At the LDA level, CuAl4Si [R-3m] (on the lattice of PtAl4Si) shows an electronic density of states near the Fermi level (within about 0.2 eV) of 0.320 states/eV per atom.

According to HSE06, Au4Zn2Al [I4/mmm] (remark: doubtful: it includes the strain energy of another functional's geometry) has a heat of formation of -0.2 eV/atom.

According to r2SCAN, cubic ZrN (+2.4% uniaxial strain along [001]) has an electronic density of states near the Fermi level (within about 0.2 eV) of 0.332 states/eV per atom, a Fermi velocity averaged over the Fermi surface of 10.10 10⁵ m/s, a polarization-averaged intraband plasma energy of 8.804 eV, a ħω_p,ab of 8.908 eV, a Drude plasma frequency for light polarized along c of 8.593 eV and a (ρλ)_avg over directions of 6.763 10⁻¹⁶ Ω m². Measurements on ZrN (Fm-3m) find a plasma energy of 7.35 eV (film, 295 K, Drude-Lorentz fit to published optical spectra) and a plasma energy of 7.66 eV (film, 295 K, Drude-Lorentz fit to published optical spectra).

At the PBEsol level, Mg4Pt3AuGa2 [C2] shows a longitudinal sound velocity vl (polycrystalline) of 4.114 km s⁻¹, a transverse acoustic velocity vT in polycrystalline form of 2.126 km s⁻¹ and a Debye temperature ΘD from the average sound velocity of 272.5 K.

At the HSE06 level, HfSnO4 [Cmmm] (-4.5% biaxial strain in the (001) plane) shows a computed direct band gap of 4.475 eV.

At the HSE06 level, InGa4P2As3 [R3m] (-1.2% biaxial strain in the (0001) plane) shows a computed bandgap of 1.5 eV.

According to r2SCAN, Ba2RhTaO6 [Fm-3m] has a bulk elastic modulus of 178 GPa.

According to PBEsol, Gd3ScO [Pm-3m] (-1.2% biaxial strain in the (001) plane) (remark: not the ground state; without LO-TO splitting) has a highest optical phonon frequency at Γ of 343 cm-1.